Calculated properties

| Compound | Case | expt. | Functional | Remark | Volume [Å³/atom] |
|---|---|---|---|---|---|
| body-centered tetragonal indium | at 4 GPa | In (I4/mmm) at ambient pressure: volume = 26.14 Å³/atom (diffraction) | PET-OMAD-S (machine-learned potential) | doubtful: it relaxed to a cell whose proportions differ from the given one's by over 8% | 23.6 |